DFT results

crystal	space group	system	method	remark	result	experimental value
HfNbNi2	P4/mmm, No. 123	-	SevenNet-l3i5 (machine-learned potential)	-	ΔEf -0.28 eV atom⁻¹	-
LiSrTiH6	F-43m, No. 216	-	GGA-PBE	-	calculated band-gap energy 0.00 eV	-
SnSSe	-	sheet, +0.75% uniaxial strain in its plane, at right angles to a shortest lattice vector	GGA-PBE	-	hole conductivity effective mass (directional harmonic mean) 0.382 m0; strain energy 0.406 meV per atom; 2D uniaxial stress σ (positive in tension) 0.442 N/m	-
K2As2SnS6	P-3, No. 147	-0.75% uniaxial strain along [11-20]	GGA-PBEsol	-	unit-cell parameter a 6.665 Å; lattice parameter c 7.225 Å; ρ 3.238 g/cm^3; average distance from each atom to its closest neighbor 2.463 Å; d_min(S–first shell) 2.278 Å; maximum distance from S to its first-shell neighbors 2.569 Å	unstrained K2As2SnS6 (P-3): a = 6.717, c = 7.204 Å (293 K, diffraction); unstrained K2As2SnS6 (phase not stated): density = 3.18 g/cm³ (calculated from X-ray cell)
PbCaF4	R-3m	-	PET-MAD-S 1.6 (machine-learned potential)	-	lowest zone-center optical phonon frequency (negative if imaginary) 44.89 cm^-1	-
ordered HgSe0.8Te0.2	I-4m2, No. 119	-2% uniaxial strain along [001]	GGA-PBEsol	-	strain energy 0.701 meV per atom; uniaxial stress σ (positive in tension) -0.373 GPa	-
indium monoselenide	I4/mcm, No. 140	-2% uniaxial strain along [001]	r²SCAN	-	mean strain normal to the load axis 0.567 %	-
L12 PdCu3	Pm-3m	-4.5% biaxial strain in the (001) plane, other dimensions held	MEAM (force field)	-	strain energy 59.24 meV per atom; average in-plane stress (tensile positive) -19.73 GPa	-
ZrWN2	R-3m, No. 166	-	GGA-PBEsol	-	volume 10.8 Å^3/atom	-
SbNbSe4	Cmmm	-	SevenNet-0 (machine-learned potential)	-	lowest zone-center optical phonon frequency (negative if imaginary) -51.64 cm^-1	-
YNi	Pm-3m, No. 221	-	GGA-PBEsol	-	ρ 6.625 g/cm^3; average distance from each atom to its closest neighbor 2.886 Å; unit-cell parameter a 3.332 Å; shortest distance between nickel and a neighbouring atom 2.886 Å	-
Bi2RuFeO6	R3, No. 146	+4.5% shear strain between [1-100] and [0001]	GGA-PBEsol	-	average distance from each atom to its closest neighbor 2.062 Å; d_min(Fe–first shell) 1.953 Å; maximum distance from Fe to its first-shell neighbors 2.186 Å	-
SnZrNb2S8	P3m1, No. 156	+1.6% biaxial strain in the (0001) plane, other dimensions held	PBE+D3(BJ)	-	near-Fermi-level density of states (DOS, window half-width ≈ 0.4 eV) 0.367 states/eV per atom; strain energy 5.666 meV per atom; average in-plane stress (tensile positive) 2.693 GPa	-
inverse perovskite Sc3InC	-	-	r²SCAN	-	B0 103 GPa	-
MoAg	Cmmm, No. 65	+2% biaxial strain in the (100) plane, other dimensions held	MACE-MPA-0 (machine-learned potential)	-	strain energy 13.83 meV per atom; average in-plane stress (tensile positive) 6.332 GPa	-
CuCo2Ni	P3m1, No. 156	-	GGA-PBE	-	magnetization M 0.91 μB per atom	-
rutile hafnium oxide	-	-3% biaxial strain in the (001) plane	PET-OMat-S (machine-learned potential)	-	lowest zone-center optical phonon frequency (negative if imaginary) 67.65 cm^-1	-
zinc-blende AlP	F-43m	on the lattice of GaP	PW91	-	B0 77 GPa	unstrained AlP (F-43m): bulk modulus = 95 GPa
rock-salt magnesium selenide	-	-	GGA-PBE	-	ε∞ (isotropic average) 6.616	electronic permittivity = 5.9 (rock salt)
ReIrCu2As6	R-3, No. 148	at 4 GPa	GGA-PBEsol	-	unit-cell parameter a 6.108 Å; lattice parameter c 15.26 Å; ρ 9.651 g/cm^3; average distance from each atom to its closest neighbor 2.423 Å; average of the 3 shortest interatomic distances from the As site 2.447 Å	-
Hf3NbN4	Pm-3m, No. 221	-	LAK	-	near-Fermi-level density of states (DOS, window half-width ≈ 0.2 eV) 0.392 states/eV per atom	-
PbBr2	-	sheet	GGA-PBE	-	E_vac − E_VBM 7.00 eV	-
AgIn	Imma, No. 74	-	r²SCAN	-	volume 21.0 Å^3/atom	-
Ge2SbAlS5	-	nanosheet, +0.8% biaxial strain in its plane	SevenNet-l3i5 (machine-learned potential)	-	strain energy 0.552 meV per atom; mean normal membrane stress (tension positive) 0.859 N/m	-
ordered Si2.5Ge0.5N4	Pm, No. 6	-1.5% biaxial strain in the (001) plane	GFN1-xTB (tight binding)	-	electron effective mass m* 0.83 m0	-
magnesium silicon nitride	R3m, No. 160	on the lattice of MgGeN2	GGA-PBEsol	-	B0 100 GPa	unstrained MgSiN2 (Pna21): bulk modulus = 184 GPa (powder)
MnPTe3	-	nanosheet	GGA-PBE	-	near-Fermi-level density of states (DOS, window half-width ≈ 0.2 eV) 0.718 states/eV per atom; spin polarization near the Fermi level -45.64 %; largest atomic spin magnetic moment 1.841 Bohr magnetons	-
PdNiSi2	P21/m	-	PET-OMat-S (machine-learned potential)	without LO-TO splitting	highest phonon wavenumber at q = 0 (without LO–TO splitting) 374 cm^-1	-
ordered Zr0.5Hf0.5N	P4/mmm, No. 123	-	r²SCAN	-	ΔEf -1.91 eV atom⁻¹	-
ordered Sn0.25Ge0.75	P-4m2, No. 115	+1% biaxial strain in the (110) plane	GGA-PBEsol	-	lattice strain Δd/d0 of the (110) planes -0.867 %	-
Ge7C	P3m1, No. 156	-	LDA	-	ΔEf 0.36 eV atom⁻¹	-
SrSc2ZrO6	R32, No. 155	-	revPBE	-	electron effective mass m* 0.73 m0	-